Within DFT (PBEsol), Ni₃Sb [Pm-3m] is found to have a volume of 12.5 Å³ per atom. Measurements on Ni3Sb (Pmmn) find a volume of 13.02 Å³/atom (diffraction).
BaSrPdZn [R3m] (on the lattice of BaSrPdAl) was studied in r2SCAN meta-GGA, where its resistivity at 300 K equals 36.4 μΩ cm.
Within PET-OMat-S (machine-learned potential), ordered Hg₀.₅Zn₀.₅S₀.₅Se₀.₅ [P6₃mc] is found to have a bulk modulus of 52 GPa.
Within r2SCAN+D3(BJ)-ATM, ordered In₁.₅Ga₀.₅S₃ [R3] is found to have a volume of 21.0 Å³ per atom.
B₆N₂P₂SbAs [P1] was studied in PET-MAD-S 1.6 (machine-learned potential), where its lowest optical phonon at the zone centre (negative if imaginary) equals 166.9 cm⁻¹.
Within SevenNet-0 (machine-learned potential), CdZn2In2O6 [R3m] (+1.5% biaxial strain in the (11-20) plane) is found to have a lowest optical phonon at the zone centre (negative if imaginary) of 41.86 cm⁻¹.
Within PET-OMAD-S (machine-learned potential), HfPdAgZn [F-43m] is found to have a bulk modulus of 139 GPa.
NbSi [Cmcm] was studied in r2SCAN+rVV10, where its density of states within about 0.2 eV of the Fermi level equals 0.507 states/eV per atom and its mean Fermi velocity equals 5.493 10⁵ m/s.
Ba2V2Se2OF2 [I4/mmm] was studied in DFT (PBEsol) (remark: not the ground state; doubtful: it relaxed to a cell whose proportions differ from the given one's by over 8%; without LO-TO splitting), where its highest zone-center phonon frequency equals 454 cm⁻¹.
Ga2Al2B3P7 [I-4m2] was studied in PET-OMAD-S (machine-learned potential), where its volume equals 16.2 Å³ per atom.
Within PET-OMat-S (machine-learned potential), Cu2SiSe3 [Imm2] (at 1 GPa) is found to have a lowest optical phonon at the zone centre (negative if imaginary) of 54.26 cm⁻¹.
Within GFN1-xTB (tight binding), BeTe (beryllium telluride) [P-3m1] (remark: doubtful: it relaxed to a cell whose proportions differ from the given one's by over 8%) is found to have a lowest optical phonon at the zone centre (negative if imaginary) of 79.57 cm⁻¹.
Within DFT (PBEsol), Na3LiH4S4 [P1] (on the lattice of Na3LiH4Se4) is found to have a static dielectric constant of 5.7.
Li2YInSeS3 [Pm] was studied in DFT (PBEsol), where its transverse speed of sound in a polycrystal equals 2.709 km/s and its elastic Debye temperature equals 331.6 K.
Within r2SCAN meta-GGA, MgLa2Y [P4mm] (-0.8% biaxial strain in the (001) plane) is found to have a density of states within about 0.2 eV of the Fermi level of 1.248 states/eV per atom, a mean Fermi velocity of 2.922 10⁵ m/s, an energy relative to the unstrained cell of 0.375 meV/atom and a mean in-plane stress, positive in tension of -0.193 GPa.
omega-columbium [P6/mmm] was studied in r2SCAN meta-GGA, where its volume equals 18.4 Å³ per atom. In the lab, Nb (Im-3m) shows a volume of 17.98 Å³/atom (diffraction).
Within r2SCAN meta-GGA, MnWPt₁₀ [C2/m] (remark: not the ground state) is found to have a density of 19.93 g/cm³, a mean distance to the nearest neighbour of 2.720 Å, a lattice constant a of 7.833 Å, a lattice constant b of 7.931 Å, a lattice constant c of 6.189 Å and a β of the conventional cell of 108.4 °.
BaPbW₂O₆ [Fm-3m] was studied in DFT (PBEsol), where its volume equals 12.8 Å³ per atom.
Within DFT (PBEsol), ordered Sc₀.₅Al₀.₅N [I4₁/amd] (-3% biaxial strain parallel to (110)) is found to have a volume of 9.5 Å³ per atom.
SrCaAlNbO₆ [F-43m] was studied in AM05, where its bulk modulus equals 179 GPa.
RhSn2 [Fm-3m] (+1% biaxial strain in the (001) plane) was studied in rev-vdW-DF2, where its lowest optical phonon at the zone centre (negative if imaginary) equals 126.2 cm⁻¹.
zinc-blende mercury(II) telluride (-4.5% (001) biaxial strain, out-of-plane dimension fixed) was studied in DFT-LDA, where its energy relative to the unstrained cell equals 48.67 meV/atom and its mean in-plane stress, positive in tension equals -5.663 GPa.
Within r2SCAN meta-GGA, Al3P2As [Pmn21] (on the lattice of Ga3P2As) is found to have a mean distance to the nearest neighbour of 2.375 Å and a mean distance from the Al site to its 4 nearest neighbours of 2.391 Å.
delta-AuSn [P6₃/mmc] (+0.5% axial strain in the [11-20] direction) was studied in SOGGA (remark: doubtful: the k-mesh, or the interpolation on it, may be too coarse), where its energy relative to the unstrained cell equals -0.012 meV/atom and its uniaxial stress, positive in tension equals 0.085 GPa.